First-principles data

cubic Al (aluminum) [Fm-3m, cubic]; r²SCAN; DOS near E_F (about ±0.2 eV) 0.351 states/eV per atom; average Fermi velocity 15.38 10⁵ m/s; direction-averaged Drude plasma frequency 12.34 eV; (ρλ)_avg over directions 5.358 10⁻¹⁶ Ω m²; vs experimental value: plasma energy = 14.98 eV, product of resistivity and mean free path = 7.6 10⁻¹⁶ Ω m² (single crystal, by Fuchs' model, residual resistivity against thickness)